[r²SCAN] Cu2MgSiSSe3 in Cm: onset energy of strong light absorption (abs. coeff. 10/μm) = 2.560 eV, reflectivity at 589 nm = 25.14 %, refractive index at a wavelength of 589 nm = 3.005, extinction coefficient k at 589 nm = 0.131, refractive index at a wavelength of 193 nm = 2.477, extinction coefficient k at 193 nm = 1.749
[GGA-PBEsol] Mn3CoMoGe3 in P6322: ρ_calc = 8.086 g/cm^3, mean distance to the closest neighbouring atom = 2.453 angstrom, unit-cell edge length a = 7.151 angstrom, cell parameter along the c axis = 4.986 angstrom, average distance from the Mo site to its 8 nearest neighbors = 2.526 angstrom
[BEEF-vdW] Nb5WC3N3 in P3m1, ε_biax = -0.75% in the (10-10) plane: density of electronic states g(E) within roughly 0.4 eV on either side of the Fermi level = 0.386 states/eV per atom
[r²SCAN] ordered PbGe0.25Si1.75 in P3m1, at a pressure of 4 GPa (remark: doubtful: the cell's symmetry or starting geometry may have kept it from a lower structure): volume per atom = 24.3 Å^3/atom
[GGA-PBEsol] zinc-blende ZnO, under +1.12% shear between [110] and [001]: mean distance to the closest neighbouring atom = 1.970 angstrom, shortest center-to-vertex distance in the O coordination polyhedron = 1.970 angstrom, longest O–neighbour distance in the first coordination sphere = 1.971 angstrom
[DD-r2SCANH] Ga4B3Sb7 in R3: theoretical direct band gap = 1.442 eV
[GGA-PBEsol] BiTeS in C2/m, -1% biaxial strain in the (001) plane: volume per atom = 29.1 Å^3/atom
[r²SCAN] Ba3VN3 in Cmcm (remark: doubtful: the gap is so narrow that the bands may be inverted): electron effective mass = 0.33 m_0
[r2SCAN+D3(BJ)] KCuBi2O2S2 in P-4m2: formation energy = -0.73 eV atom⁻¹
[GGA-PBEsol] ordered LiCNTe0.5Se0.5 in P3m1: formation energy = -0.12 eV atom⁻¹
[r²SCAN] SnPTe3 in P-1: ρ_calc = 5.471 g/cm^3, mean distance to the closest neighbouring atom = 2.700 angstrom, unit-cell edge length a = 8.221 angstrom, b = 8.439 angstrom, cell parameter along the c axis = 11.45 angstrom; vs expt.: SnPTe3 (phase not stated): density 6.18 g/cm³
[DD-r2SCANH] R-Nb2O5 in C2/m, ε_biax = +1.5% in the (100) plane: theoretical electronic band gap = 4.79 eV; vs expt.: unstrained Nb2O5 (amorphous): band gap 3.4 eV
[r²SCAN] Hf2InC MAX phase in P63/mmc, -1% [1-100] uniaxial strain: unit-cell edge length a = 3.287 angstrom, cell parameter along the c axis = 14.81 angstrom, ρ_calc = 11.53 g/cm^3, mean distance to the closest neighbouring atom = 2.470 angstrom, shortest center-to-vertex distance in the C coordination polyhedron = 2.250 angstrom, longest C–neighbour distance in the first coordination sphere = 2.263 angstrom; vs expt.: unstrained Hf2InC (P63/mmc): a = 3.31 Å (powder, X-ray diffraction), density 11.57 g/cm³ (theoretical density from lattice parameters)
[GGA-PBEsol] ordered Mg0.5Zn0.5CuO2 in Pmm2, 67% unlike-species pairs, Pmm2 ordering: density of electronic states g(E) within roughly 0.4 eV on either side of the Fermi level = 0.481 states/eV per atom, relative energy vs. the Pmm2 ordering with 100% heteroatomic pairs = 35.22 meV/atom
[GGA-PBEsol] CaZrIrAl in F-43m: theoretical electronic band gap = 1.10 eV
[r²SCAN] Ca3YNP2 in Immm: theoretical electronic band gap = 0.92 eV